Calculations on AgBaP₃ (space group P2₁2₁2₁) with DFT-r2SCAN yield a V/N of 23.4 Å³ per atom. Calculations on MgIn2SnP4 (space group I-42m) with G0W0 with spin-orbit coupling yield a theoretical bandgap energy of 1.87 eV. Calculations on In2AlN3 (space group Cmc21) with QSGW with the vertex yield a vertex-corrected QSGW band gap of 2.65 eV and a minimum direct band gap from QSGW with vertex corrections of 2.65 eV. With Boltzmann equation in r2SCAN+U, we obtain for MoO₂F (space group P6₃/m) (temperature: 300) a mean fractional phonon linewidth ⟨Γ/ω⟩ at T = 300 K from r²SCAN+U of 2.8 % and a κ_C/(κ_P + κ_C) at T = 300 K (r2SCAN+U phonon BTE) of 6.96 %. Calculations on a (1 1 0)-oriented surface of ZnSc₃C (space group Pm-3m) with DFT-r2SCAN yield a work function φ of 2.68 eV. Calculations on C2H6B2F2 (space group P-1) (gap: G0W0) with derived from HSE06, and from the Bethe-Salpeter equation (on r2SCAN's bands, from G0W0's gap), with any spin-orbit correction yield a spin-orbit-corrected transition energy of the lowest dipole-allowed exciton of 7.29 eV. Experiment gives SnO2 (rutile, P42/mnm) an ionisation energy of 8.5 eV. Calculations on a (1 1 1)-oriented surface of cubic tin dioxide (space group Pa-3) with r2SCAN+rVV10 yield an ionization potential (IP) of 8.05 eV. With DFT-PBEsol, we obtain for SnC₂ (space group Pa-3) a magnetic moment per atom of 0.00 μB per atom. With DFT-r2SCAN, we obtain for TiW7C (space group P4/mmm) an incompressibility of 302 GPa. Calculations on Be₄ZnTe₅ (space group P3m1) with DFT-r2SCAN yield a heat of formation of -0.47 eV per atom. Calculations on In₅SnO₁₂H₆ (space group P1) with DFT-r2SCAN yield an incompressibility of 136 GPa. Calculations on the (10-10) surface of WC-type ZrS (space group P-6m2) with DFT-r2SCAN yield a surface energy γ of 1.63 J/m². Calculations on YMg7Zr2 (space group P-6m2) with DFT-r2SCAN yield an incompressibility of 47 GPa. Calculations on Ge₂Te₅ (space group R-3m) with optB86b-vdW yield a magnetic moment per atom of 0.00 μB per atom. With r2SCAN with spin-orbit coupling, by independent particles and with the shift to HSE06's gap, where absorption reaches 1 per μm, we obtain for CdCuK₂SiAs₃ (space group Pm) (gap: HSE06, wavelength: 589, thickness: 500) (remark: 0.39 eV above the gap) an E(α = 1 μm⁻¹) with SOC of 1.19 eV. Calculations on the (21-31) surface of Hf5Al3N (space group P63/mcm) with DFT-r2SCAN yield a surface energy γ of 2.09 J/m². Calculations on Be₂Hf₃Ge₂ (space group Immm) with DFT-r2SCAN yield a V/N of 15.7 Å³ per atom. Calculations on Be₃La₂SiB₄O₁₄ (space group P1) with DFT-r2SCAN yield an incompressibility of 150 GPa. With DFT-r2SCAN, we obtain for Al₆GaSb₇ (space group R3) a mass density of 4.38 g/cm3, a formation energy with respect to competing phases of 1 meV/atom and a cohesive energy of 3.28 eV per atom. Calculations on a (1 0 1)-oriented surface of Pt₂MnSc (space group P4/mmm) with DFT-r2SCAN yield a surface energy γ of 1.78 J/m². As measured, TiO2 (rutile, P42/mnm) has a shear modulus of 109.48 GPa (single crystal, 298 K, Hill average from single-crystal constants, Brillouin scattering) and a Young's modulus of 282 GPa (polycrystal, 298 K). Calculations on TiO2(B) (space group C2/m) with DFT-r2SCAN yield a modulus of rigidity of 67 GPa and a Young's modulus E of 182 GPa. Calculations on π-dysprosium borate with DFT-r2SCAN yield a modulus of rigidity of 106 GPa and a Young's modulus E of 266 GPa. With DFT-HSE06, we obtain for HfSr₄O₆ (space group R-3c) an a-axis lattice thermal conductivity at 300 K (BTE, HSE06) of 2.23 W/m-K, a lattice thermal conductivity κ_b at 300 K from HSE06 BTE calculations of 2.23 W/m-K, a lattice part of the thermal conductivity parallel to c at 300 K (Boltzmann transport theory, HSE06 hybrid DFT) of 3.38 W/m-K, a HSE06 BTE mean free path Λ_50 at 50% thermal conductivity accumulation at 300 K of 15.7 nm, a direction-averaged LTC in the isotopically pure limit at 300 K (phonon BTE at the HSE06 level) of 2.61 W/m-K and a 4ph share of the total scattering rate of heat-carrying phonons at 300 K (HSE06 phonon BTE) of 9.8 %. With DFT-HSE06, we obtain for Mg7CdO8 (space group R-3m) a theoretical bandgap energy of 4.19 eV. Calculations on VNiTeBr₂ (space group P-3m1) with DFT-r2SCAN yield a mass density of 5.18 g/cm3, a formation energy with respect to competing phases of 19 meV/atom, a cohesive energy of 3.68 eV per atom and a DOS at E_F of 0.32 per eV per atom. With DFT-r2SCAN, we obtain for a (1 1 0)-oriented surface of ordered Ta₀.₅Nb₀.₅Ni₄ (space group P4/m) (nonmagnetic calculation) a surface energy γ of 2.71 J/m². Calculations on TaS₂ (tantalum disulfide) (space group P6₃mc) with DFT-r2SCAN yield a reflectivity difference ΔR between polarisations at λ = 633 nm of 9 points. With DFT-r2SCAN, we obtain for KAuBiBr (space group P-3m1) a mass density of 5.13 g/cm3, a formation energy with respect to competing phases of 306 meV/atom, a cohesive energy of 2.65 eV per atom and a DOS at E_F of 0.01 per eV per atom. Measurements on AlN (P63mc) find a cohesive energy of 267 kcal/mol, or 5.79 eV per atom (four-coordinate structure). Measurements on AlN (phase not stated) find a density of 3.26 g/cm³ (298 K, hexagonal). With r2SCAN+rVV10, we obtain for AlN (space group F-43m) a mass density of 3.27 g/cm3, a formation energy with respect to competing phases of 25 meV/atom and a cohesive energy of 5.92 eV per atom. Calculations on ZnGeTeO₆ (space group P312) with DFT-r2SCAN yield a theoretical E_g^dir of 2.93 eV. With Boltzmann equation in r2SCAN, we obtain for ZrMg₄N₄ (space group P-1) an off-diagonal fraction κ_OD/κ_L at 300 K (BTE, r2SCAN) of 7.94 %, a κ_L,max/κ_L,min at 300 K (r2SCAN, BTE) of 1.36, a κ_lat along the lowest-conductivity axis (T = 300 K, BTE, r²SCAN) of 5.93 W/m-K, an average relative linewidth ⟨Γ/ω⟩ at 300 K from the r2SCAN phonon Boltzmann equation of 2.22 % and a κ_l,avg at T = 300 K (r²SCAN) of 6.8 W/m-K. With DFT-r2SCAN, we obtain for MnNaN₂ (space group I-42d) (nonmagnetic calculation) a mass density of 3.45 g/cm3, a cohesive energy of 3.72 eV per atom and a DOS at E_F of 0.58 per eV per atom.